Simulation summary

GW (G0W0@LDA) gives Na2MgZnAs2 in P-4m2 (+2% biaxial strain in the (001) plane) a calculated smallest direct gap of 0.966 eV.
PBE+D3(BJ) gives MgCuPCl in R3m a volume of 19 Å³/atom.
AM05 gives Ni2Pd2GeSi3 in Pm ((001) in-plane biaxial strain of +3%) a calculated band gap of 0.0 eV.
PBEsol gives CsCl-type AlRu (-3% uniaxial strain parallel to [001]) (remark: without LO-TO splitting) a highest zone-center phonon frequency of 332 cm-1.
PBE predicts that a two-dimensional structure of CdSnSSe has a formation energy of -0.3 eV/atom.
PBE0 predicts that Sb2S3 in Pnma (+1.5% uniaxial strain along [010]) has a calculated smallest direct gap of 2.477 eV. In experiments on unstrained Sb2S3 (Pnma), the smallest direct gap is 1.72 eV (single crystal, optical absorption).
LDA gives wurtzite GaSb in P63mc (-1.5% uniaxial strain along [11-20]) (remark: doubtful: the gap is so narrow that the bands may be crossed or inverted) a calculated band gap of 0.1 eV. In the lab, GaSb (P63mc) shows a band gap of 0.84 eV (nanostructure, monochromated valence EELS onset).
r2SCAN gives CdRbSb in P4/nmm (under biaxial strain of +2.4% in the (001) plane, other dimensions fixed) (remark: without LO-TO splitting) a highest zone-center phonon frequency of 131 cm-1.
LDA predicts that Cd2C in Fm-3m has a calculated band gap of 0.0 eV.
PBE gives Mn2Cd2SeTe3 in P3m1 (+1% uniaxial strain parallel to [1-100]) a density of states within about 0.2 eV of the Fermi level of 0.301 states/eV per atom, a spin polarisation near the Fermi level of -0.92 %, a largest spin moment on one atom of 4.249 μB, an energy relative to the unstrained cell of 0.266 meV/atom and a uniaxial stress, positive in tension of 0.334 GPa.
PBEsol gives SrPbLi2H6 in P4/mmm a volume of 10 Å³/atom.
PET-OMat-S (machine-learned potential) predicts that MnCoNi6 in Pmm2 (+3% uniaxial strain along [001]) has a volume of 11 Å³/atom.